Simulation summary

Cl₃V in R3̄ | BEEF-vdW | ΔE_f: -1.41 eV/atom [measured: formation enthalpy -580.8 kJ/mol (298 K, standard value quoted from the CRC Handbook)]
Hg₂O₄S in P2/c | PBE0 | ΔE_f: -1.02 eV/atom [measured: formation enthalpy -1.1 eV/atom (monoclinic, 298 K)]
C15 LuRh₂ | RPBE | ΔE_f: -0.72 eV/atom
Se₅Th₂ in Pbcn | r2SCAN+rVV10, corrected for spin-orbit coupling | ΔE_f: -1.79 eV/atom